Simulation summary

formula  symmetry  system  lab value  theory  result
CeCo3B2  P6/mmm  -  volume = 11.23 Å³/atom (diffraction)  optB88-vdW  volume 11 Å³ per atom
Ni31Si12  P321  -  a = 6.671 Å (trigonal P321, diffraction)  HSE06+D3  lattice constant a 6.487 Å; lattice constant c 12.015 Å
sulvanite VCu3S4  P-43m  geometry optimized with r2SCAN  band gap = 1.3 eV (infrared absorption edge)  DD-r2SCANH with spin-orbit coupling  calculated band gap 2.1 eV
Th3Si2  P4/mbm  -  formation enthalpy = -284.9 kJ/mol (tetragonal, 298 K)  r2SCAN+rVV10, corrected for spin-orbit coupling  formation energy -0.7 eV per atom
perovskite KCuF3  I4/mcm  -  -  RPBE  highest phonon at Γ with LO-TO splitting 490 cm⁻¹
CaZn2  Imma  -  a = 4.591, b = 7.337, c = 7.667 Å (on the paper's own axes)  r2SCAN+rVV10  lattice constant a 4.518 Å; lattice constant b 7.293 Å; lattice constant c 7.390 Å
M'-YTaO4  P2/c  -  optical gap = 5.1 eV (at an unstated temperature, from absorption and luminescence, on a powder)  HSE06  calculated band gap 5.8 eV
zabuyelite (Li2CO3)  -  -  volume = 9.74 Å³/atom (diffraction)  PBE  volume 10 Å³ per atom